DFT results

r2SCAN+D3(BJ) run on Nb5Se2 (space group No. 139) finished: cell volume per atom = 18.6 Å³/atom
DFT-PBEsol run on WZ InP finished: cell volume per atom = 25.4 Å³/atom; vs experimental value: InP (F-43m): volume = 25.41 Å³/atom (diffraction)
PET-MAD-S 1.6 (machine-learned potential) run on Ca2MgPAs (space group No. 36) finished: cell volume per atom = 24.4 Å³/atom
DFT-PBEsol run on Y3ScPd8Cu4 (space group No. 71) finished: cell volume per atom = 16.0 Å³/atom
DFT-PBEsol run on CoMg3Zn5 (space group P-62m) finished: cell volume per atom = 15.3 Å³/atom
DFT-PBEsol run on Fe3Ni2 (space group No. 53) finished: cell volume per atom = 11.0 Å³/atom
DFT-PBEsol run on CsRhSe2 (space group No. 164) finished: cell volume per atom = 24.9 Å³/atom
DFT-PBEsol run on BaInAgSSe2 (space group No. 63) finished: cell volume per atom = 24.3 Å³/atom
MACE-MPA-0 (machine-learned potential) run on YScPd (space group No. 62) finished: cell volume per atom = 23.2 Å³/atom
DFT-PBEsol run on Ir8AgPtCu2 (space group No. 44) finished: cell volume per atom = 14.0 Å³/atom
vdW-DF2 run on BaNiGe (space group No. 62) finished: cell volume per atom = 27.5 Å³/atom; vs experimental value: volume = 25.03 Å³/atom (293 K, diffraction)
DFT-r2SCAN run on Ga5N3As2 (space group No. 5) finished: cell volume per atom = 15.2 Å³/atom
DFT-r2SCAN run on Ti2MoAu (space group No. 123) finished: cell volume per atom = 16.2 Å³/atom
SevenNet-0 (machine-learned potential) run on ilmenite CdSnO3 (space group No. 148) finished: cell volume per atom = 13.6 Å³/atom
r2SCAN+D3(BJ) run on Ir3Rh2Cu2 (space group Imm2) finished: cell volume per atom = 13.2 Å³/atom
DFT-PBEsol run on Mg3WO6 (space group P21/c) finished: cell volume per atom = 10.2 Å³/atom
DFT-PBEsol run on In2Al3GaP6 (space group Cm) finished: cell volume per atom = 22.2 Å³/atom
PET-OMAD-S+D3(BJ) (machine-learned potential) run on TiPdSi (space group No. 62) finished: cell volume per atom = 13.9 Å³/atom
TM run on BiSbV2O8 (space group No. 82) finished: cell volume per atom = 12.3 Å³/atom
DFT-r2SCAN run on Co6Mg3AlSi2 (space group No. 71) finished: cell volume per atom = 11.5 Å³/atom
MACE-MPA-0 (machine-learned potential) run on Ti3Co2Li3 (space group P-62m) finished: cell volume per atom = 14.9 Å³/atom
HSE12s run on La2Ir3Hg (space group No. 166) finished: cell volume per atom = 20.0 Å³/atom
HISS run on CaS2 (space group No. 71) finished: cell volume per atom = 23.4 Å³/atom
r2SCAN+rVV10 run on Ti5N (space group No. 15) finished: cell volume per atom = 14.9 Å³/atom
vdW-DF3-opt1 run on ordered PbSnS0.5Te0.25Se1.25 (space group No. 6) finished: cell volume per atom = 27.7 Å³/atom
PET-OMAD-S (machine-learned potential) run on TlIn3Cu2Cl4Br4 (space group No. 38) finished: cell volume per atom = 25.1 Å³/atom
DFT-r2SCAN run on Ba3Mg2Cd2Au4 (space group Imm2) finished: cell volume per atom = 27.1 Å³/atom
DFT-PBEsol run on Hg2Zn3S4Se (space group I-4m2) finished: cell volume per atom = 22.1 Å³/atom
rev-vdW-DF2 run on ordered W0.5Mo0.5S0.5Te1.25Se0.25 (space group No. 8) finished: cell volume per atom = 23.5 Å³/atom
DFT-r2SCAN run on La4AlIn3Se8 (space group Cm) finished: cell volume per atom = 26.4 Å³/atom
PET-MAD-S 1.6 (machine-learned potential) run on Pb2CdSe3 (space group Immm) finished: cell volume per atom = 27.3 Å³/atom
PBEsol+D3 run on LiO (space group C2/m) finished: cell volume per atom = 8.9 Å³/atom; vs experimental value: LiO (P63/mmc): volume = 8.37 Å³/atom (diffraction)